With GGA-PBE, we obtain for AlScIn2O6 (P-6m2) (remark: doubtful: it includes the strain energy of another functional's geometry) a ΔHf of -2.32 eV/atom.
Calculations on monoclinic KO3Cl with DFT-LDA yield a ΔHf of -1.00 eV/atom. In the lab, it shows a formation enthalpy of -0.8109 eV/atom (monoclinic, 298 K).
Calculations on ordered Cd0.25Mg0.75O (Pm) with DFT-LDA (remark: doubtful: it includes the strain energy of another functional's geometry) yield a ΔHf of -2.30 eV/atom.
Calculations on MgSnO2 (P4mm) with PBE+D3(BJ) yield a ΔHf of -1.81 eV/atom.
Calculations on ScLaO3 (P3m1) with GGA-PBEsol (remark: doubtful) yield a ΔHf of -3.44 eV/atom.
Calculations on In3Cl2I (P-6m2) with GGA-PBE yield a ΔHf of -0.72 eV/atom.
With PW91, we obtain for NiCoFe2B4 (Pm) (remark: doubtful: it includes the strain energy of another functional's geometry) a ΔHf of -0.36 eV/atom.
With DFT-LDA, we obtain for AlBNP (P-6m2) a ΔHf of -0.55 eV/atom.
With GGA-PBE, we obtain for a two-dimensional (2D) nanosheet of WS2 a ΔHf of -0.65 eV/atom.
With r²SCAN, we obtain for AlInAsSb (R3m) (remark: doubtful: it includes the strain energy of another functional's geometry) a ΔHf of -0.29 eV/atom.
With SevenNet-0 (machine-learned potential), we obtain for Mo2Ni (Fm-3m) a ΔHf of 0.53 eV/atom.
With GGA-PBEsol, we obtain for Ga2Al2N3As (Pm) a ΔHf of -0.64 eV/atom.
With GGA-PBE, we obtain for NbZrHf2O8 (Pmm2) (remark: doubtful: it includes the strain energy of another functional's geometry) a ΔHf of -3.19 eV/atom.
Calculations on Ga2S2Te (I41md) with MACE-MPA-0+D3(BJ) (machine-learned potential) yield a ΔHf of -0.62 eV/atom.
With GGA-PBE, we obtain for WTaC2 (R-3m) (remark: doubtful: it includes the strain energy of another functional's geometry) a ΔHf of -0.19 eV/atom.
With r²SCAN, we obtain for YTaO4 (C2/m) (remark: doubtful: it includes the strain energy of another functional's geometry) a ΔHf of -3.50 eV/atom. When YTaO4 (M' monoclinic, P2/c) is measured, the formation enthalpy is -2067 kJ/mol (powder, 298 K, oxide melt solution calorimetry with literature oxide enthalpies).